DFT results

DFT-PBEsol gives orthorhombic Y2HfNiCu2Al3 (#38) a density of states within about 0.2 eV of the Fermi level of 0.759 states/eV per atom, a shear modulus (Hill average) of 39.46 GPa, a Young's modulus (Hill average) of 105.2 GPa, a Poisson's ratio (Hill average) of 0.334, a longitudinal speed of sound in a polycrystal of 4.889 km/s and a transverse speed of sound in a polycrystal of 2.442 km/s.
r²SCAN+D3(BJ) gives monoclinic N2S3O2 (#15) a lattice constant a of 16.38 Å, a lattice constant b of 4.523 Å, a lattice constant c of 6.433 Å, a density of 2.193 g/cm³, a mean distance to the nearest neighbour of 1.514 Å and a β of the conventional cell of 97.13 °. In the lab, it shows a = 16.329, b = 4.518 Å (X-ray structure determination, on the paper's own axes).
DFT-PBEsol gives monoclinic FrBrCl (#12) a calculated band gap of 2.54 eV.
rVV10 gives rhombohedral Bi2Se3 (R-3m) (-1.2% uniaxial strain along [11-20]) (remark: without LO-TO splitting) a highest zone-center phonon frequency of 171 cm-1. Measurements on Bi2Se3 (R-3m) find a highest zone-centre phonon of 178 cm⁻¹ (at 4 K, by Raman scattering, on a single crystal).
DFT (LDA) gives tetragonal CuAgHgSiTe4 (#82) a transverse speed of sound in a polycrystal of 1.717 km/s and an elastic Debye temperature of 188.0 K.
AFQMC gives orthorhombic GeC (#44) a cohesive energy of 5.223 eV/atom.
SOGGA gives orthorhombic LaIrIn2 (#63) a formation energy of -0.58 eV/atom.
hybrid DFT (HSE06) predicts that Zn6SeO5 (P31m) (remark: doubtful: it includes the strain energy of another functional's geometry) has an energy of mixing from ZnO and ZnSe in the P63mc structure of 69.44 meV/atom.
DFT (LDA) gives cubic YZrZn4 (#216) a density of states within about 0.2 eV of the Fermi level of 1.179 states/eV per atom.
DFT (LDA) gives rhombohedral ordered In0.6Al0.4P0.8Sb0.2 (#160) (biaxially strained by +4.5% in the (0001) plane) a density of states within about 0.2 eV of the Fermi level of 0.034 states/eV per atom.
DFT (r2SCAN) gives Zn6Se5Te (P3m1) (remark: without LO-TO splitting) a highest zone-center phonon frequency of 242 cm-1.
DFT-PBEsol predicts that tetragonal NbPt2 (#139) has an elastic constant C13 of 177.2 GPa, an elastic constant C33 of 489.1 GPa, an elastic constant C44 of 97.62 GPa and a Poisson's ratio (Hill average) of 0.377.
revTPSS predicts that tetragonal Ca2YCu3 (#123) has a calculated band gap of 0.00 eV.
DFT (r2SCAN) gives rhombohedral V6Mo (#148) (biaxially strained by -3% in the (0001) plane) a volume of 13.4 Å³/atom.
hybrid DFT (HSE06) gives SnSi4Ge2C (Cm) (remark: doubtful: the cell isn't fully relaxed) a formation energy of 0.28 eV/atom.
r²SCAN+D3(BJ) predicts that RaP2O6 (P-31m) (on the lattice of RaAs2O6) has a lowest optical phonon at the zone centre (negative if imaginary) of 80.25 cm⁻¹, a mean electronic relative permittivity of 3.190, a long-wavelength refractive index (mean over directions) of 1.786 and a birefringence (extraordinary less ordinary index) of -0.084.